U3Pt2Si4 (P-62m), NSP calculation; r²SCAN; average volume per atom: 18.4 Å³ per atom
NaBaAgS2 (I-4m2); HSE; average volume per atom: 23.5 Å³ per atom
LaHfTa2N5 (Cmcm); GGA-PBE; average volume per atom: 12.5 Å³ per atom
Lu3O4Br (Cmcm); GGA-PBE; average volume per atom: 15.2 Å³ per atom
PdNb2S6 (C2/m); r2SCAN+rVV10; average volume per atom: 19.4 Å³ per atom
NaBeBN2 (Pbcm); r²SCAN; average volume per atom: 10.8 Å³ per atom
CuS2 (Pnnm); r2SCAN+rVV10; average volume per atom: 16.1 Å³ per atom; vs observed: CuS2 (P21): volume 15.50 Å³/atom (293 K, diffraction)
K2EuNbO4S (P4/nmm); r²SCAN; average volume per atom: 19.8 Å³ per atom